Computed values

formula; symmetry; system; method; remark; result; observed
B2 AgMg; #221; pressurized to 15 GPa; DFT (r2SCAN); without LO-TO splitting; highest zone-center phonon frequency 268 cm⁻¹; -
MgCd₂S₃; #156; -; PET-OMAD-S (machine-learned potential); -; "elastic constant C44 14.51 GPa; Poisson's ratio (Hill average) 0.370; longitudinal speed of sound in a polycrystal 4.495 km/s; transverse speed of sound in a polycrystal 2.042 km/s; elastic Debye temperature 237.6 K"; -
AlB2-type ZrB₂; -; -; DFT (r2SCAN); -; formation energy -1.07 eV per atom; formation enthalpy = -78 kcal/mol (C32, 298 K)
β-Sn; #141; -; DFT (PBEsol); without LO-TO splitting; highest zone-center phonon frequency 131 cm⁻¹; highest zone-centre phonon = 132.5 cm⁻¹ (β-Sn, Γ5 mode, neutron scattering)
TiRuPtSi2; I-4m2; -; DFT (PBEsol); without LO-TO splitting; highest zone-center phonon frequency 583 cm⁻¹; -
zinc-blende CdTe; -; -; DFT (PBEsol); -; mean electron effective mass 0.05 electron masses; electron mass = 0.11 m_e (298 K)
Ge₂Si; #141; (001) biaxial strain, ε = +3%; optB86b-vdW; -; calculated smallest direct gap 0.239 eV; -
WNb; #129; superlattice, 4/4 stacking; DFT (PBEsol); -; "density 13.94 g/cm³; mean distance to the nearest neighbour 2.763 Å; lattice constant a 3.193 Å; lattice constant c 12.93 Å; mean distance from Nb to its 8 nearest neighbours 2.803 Å; mean distance from W to its 8 nearest neighbours 2.751 Å"; -
WGeSi; P4/nmm; -; DFT (PBEsol); -; bulk modulus 208 GPa; -
ordered Sn₀.₅Ge₀.₂₅Si₀.₂₅; #115; uniaxially strained by +2% along [001]; DFT (r2SCAN); -; calculated band gap 0.15 eV; -
delafossite CuLaO₂; -; -; DFT (PBEsol); without LO-TO splitting; highest zone-center phonon frequency 648 cm⁻¹; highest zone-centre phonon = 652 cm⁻¹ (3-layer polytype, powder, Raman)
zinc-blende AlP; #216; (001) biaxial strain, ε = +0.5%; revPBE+D3; doubtful: the result may have an error that comes from the set-up or the analysis; mean electron effective mass 0.34 electron masses; -
CuSe₂; #58; -; DFT (PBEsol); -; "density of states within about 0.2 eV of the Fermi level 0.472 states/eV per atom; shear modulus (Hill average) 28.97 GPa; Young's modulus (Hill average) 77.59 GPa; Poisson's ratio (Hill average) 0.339; longitudinal speed of sound in a polycrystal 4.279 km/s; transverse speed of sound in a polycrystal 2.111 km/s"; -
CaNiCl3; Pm-3m; -; MACE-MPA-0 (machine-learned potential); -; lowest optical phonon at the zone centre (negative if imaginary) -157.5 cm⁻¹; -
CuAu-ordered Ga₀.₅Al₀.₅N; -; (001) biaxial strain, ε = -1%; DFT (PBEsol); -; "shear modulus (Hill average) 111.1 GPa; Young's modulus (Hill average) 282.0 GPa; elastic constant C11 395.7 GPa; elastic constant C12 55.92 GPa; elastic constant C13 157.9 GPa"; -
BeBa₂N₂; #139; -; DFT (r2SCAN); -; "density 5.069 g/cm³; mean distance to the nearest neighbour 2.004 Å; lattice constant a 4.103 Å; lattice constant c 12.13 Å; mean distance from the Be site to its 2 nearest neighbours 1.540 Å"; -